compound; space group; system; method; remark; result; measured
AlBN2; P-4m2; +0.75% biaxial strain in the (110) plane; DFT-PBEsol; -; mean atomic volume 8.1 Å³ per atom; -
Hf2SnPtSe8 (hafnium tin platinum selenide); No. 10; +2.4% [100] uniaxial strain, lateral dimensions fixed; r2SCAN+D3(BJ); -; lowest q = 0 optical phonon frequency ν_opt (minus sign if imaginary) -48.42 1/cm; -
CsAlBiH (cesium aluminum bismuth hydride); No. 156; -; DFT (r2SCAN); -; "D_calc 5.043 g/cm^3; mean nearest-neighbour distance 2.243 Å; length of lattice vector a 4.576 Å; c 6.715 Å; first-shell ⟨d⟩ at the Al site 1.645 Å"; -
PtNiSe4 (platinum nickel selenide); No. 12; -; rVV10; -; "density of states N(E) averaged over approximately E_F ± 0.2 eV 0.430 states/eV per atom; Hill-averaged shear modulus G_H 27.64 GPa; Young's modulus (Voigt–Reuss–Hill average) 71.75 GPa; ν_H 0.298"; -
ZrTi2S5Se; No. 8; using the ZrSn2S5Se cell parameters; rVV10; -; calculated minimum vertical band gap 0.425 eV; -
3R-molybdenum disulphide; -; P = 1 GPa; vdW-DF-cx; -; mean atomic volume 17.2 Å³ per atom; MoS2 (R3m) at ambient pressure: volume = 17.61 Å³/atom (diffraction)
Rb2CaPbO4 (rubidium calcium lead oxide); No. 10; -; DFT-PBEsol; -; calculated band gap E_g 1.10 eV; -
AgNi2AlO4 (silver nickel aluminum oxide); No. 121; ε_biax = +1.2% in the (110) plane; DFT-PBEsol; -; magnetic moment 0.50 μB per atom; -
PbSe2; Pa-3; +2.4% biaxial strain in the (111) plane; GFN1-xTB (tight binding); -; "E(ε) − E(0) 6.756 meV atom⁻¹; mean in-plane stress (negative in compression) 1.726 GPa"; -
Pb3SnS4; C2/m; +1.5% biaxial strain in the (001) plane, other dimensions held; DFT-PBEsol; -; calculated band gap E_g 0.00 eV; -
ZrRhNiIn; F-43m; -; MACE-MPA-0 (machine-learned potential); without LO-TO splitting; highest optical phonon frequency at Γ 168 1/cm; -
Ga3Bi3Te4Se2; P-1; -; N12; -; enthalpy of formation -0.20 eV/atom; -
Sc2Zr2Cd intermetallic; No. 139; -; hybrid DFT (HSE06); doubtful: it includes the strain energy of another functional's geometry; enthalpy of formation -0.11 eV/atom; -
Li3Zn; P4/mmm; -; DFT (r2SCAN); -; enthalpy of formation -0.06 eV/atom; -
RbTlPdF3Br; No. 6; ε_biax = -1% in the (001) plane; DFT (r2SCAN); -; "E(ε) − E(0) 0.688 meV atom⁻¹; mean in-plane stress (negative in compression) -0.498 GPa"; -
Y2AgF8 (yttrium silver fluoride); No. 12; -; PET-MAD-S 1.6 (machine-learned potential); -; mean atomic volume 14.5 Å³ per atom; -
B7P2Bi3Sb2; No. 160; -; GAM; -; mean atomic volume 17.3 Å³ per atom; -
In2Al3GaAs4P2; Cm; at 3 GPa; DFT-PBEsol; without LO-TO splitting; highest optical phonon frequency at Γ 406 1/cm; -
YCuPdIn intermetallic; No. 216; -; PET-OMat-S (machine-learned potential); without LO-TO splitting; highest optical phonon frequency at Γ 168 1/cm; -
Ti3AlB4 (titanium aluminum boride); No. 47; -; r2SCAN+rVV10; -; density of states N(E) averaged over approximately E_F ± 0.2 eV 0.380 states/eV per atom; -
Hf3TaO (hafnium tantalum oxide); No. 221; -; OFR2; -; mean atomic volume 17.0 Å³ per atom; -
SnSi5C6; P3m1; -; PET-OMAD-S (machine-learned potential); -; enthalpy of formation 0.00 eV/atom; -
Hg7S2Se3Te2; No. 160; -; Stillinger-Weber (force field); -; mean atomic volume 28.6 Å³ per atom; -
tetragonal STO; -; -; DFT (r2SCAN); doubtful: two programs disagree under PBEsol; lowest q = 0 optical phonon frequency ν_opt (minus sign if imaginary) -86.05 1/cm; -